DFT results

Task: estimate the PBEsol result for InGa3N4 (P3m1).
Answer: computed smallest direct gap 0.489 eV
Experiment gives In0.25Ga0.75N (alloy, wurtzite, P63mc) a band gap of 2.71 eV (film, spectroscopic ellipsometry).

Q: What does GW (G0W0 from LDA) give for GeSiC2 (P-4m2)?
A: The computed smallest direct gap is 2.680 eV.

Q: What does HSEsol give for copper indium telluride (CuInTe2) (I-42d)?
A: The computed smallest direct gap is 0.913 eV.
Experiment gives CuInTe2 (I-42d) a band gap of 0.95 eV (chalcopyrite, 298 K).

Task: estimate the HSE06@PBE result for SnGeO4 (Cmmm) (-1.5% uniaxial strain along [010]).
Answer: computed smallest direct gap 2.422 eV

Task: estimate the PBEsol result for potassium hexabromoselenate (K2SeBr6) (Fm-3m).
Answer: computed smallest direct gap 1.899 eV

Task: estimate the HSE06 result for ScAlN2 (P3m1) (+3% biaxial strain in the (0001) plane).
Answer: computed smallest direct gap 3.867 eV

Q: What does GW (G0W0 from PBE) give for silicon carbide (SiC) (P3m1)?
A: The computed smallest direct gap is 3.814 eV.
Experiment gives SiC (3C, F-43m) a smallest direct gap of 6.0 eV (298 K).

Q: What does LDA give for SnSi2O6 (C2)?
A: The computed smallest direct gap is 3.426 eV.

Q: What does HSE06@PBE give for In3AlP4 (Cm) (-2.4% uniaxial strain along [001])?
A: The computed smallest direct gap is 1.789 eV.
In experiments on In3AlP4 (alloy, P63mc), the band gap is 2.05 eV (nanostructure, 300 K, cathodoluminescence).

Task: estimate the HSE06@PBE result for Ga2PAs (Pmn21) (+2% biaxial strain in the (001) plane, other dimensions held).
Answer: computed smallest direct gap 1.513 eV
Experiment gives GaP0.5As0.5 (alloy, F-43m) a smallest direct gap of 2.04 eV (polycrystal, 1e+17 carriers per cm³, 300 K, electroreflectance).

Task: estimate the PBE result for Hf2SnSiO8 (P-1) (+0.5% biaxial strain in the (010) plane).
Answer: computed smallest direct gap 2.896 eV

Q: What does PBE0 give for wurtzite indium nitride (P63mc) (-0.75% biaxial strain in the (0001) plane)?
A: The computed smallest direct gap is 1.424 eV.
Experimentally, unstrained InN (P63mc) has a band gap of 0.7 eV (photoluminescence).

Task: estimate the GFN1-xTB (tight binding) result for W4S3Se5 (P3m1) (-1.5% biaxial strain in the (0001) plane).
Answer: computed smallest direct gap 1.806 eV

Q: What does HSE06@PBE give for Ga3AlN4 (P3m1)?
A: The computed smallest direct gap is 3.647 eV.
In experiments on Ga3AlN4 (alloy, P63mc), the band gap is 3.95 eV (film, 106 nm, 300 K, spectroscopic ellipsometry).

Task: estimate the HSE06@PBE result for BaSrZr2O6 (P4/mmm) (at 3 GPa).
Answer: computed smallest direct gap 5.211 eV

Task: estimate the HSE06@PBE result for an isolated sheet of thallium(I) iodide (TlI).
Answer: computed smallest direct gap 3.344 eV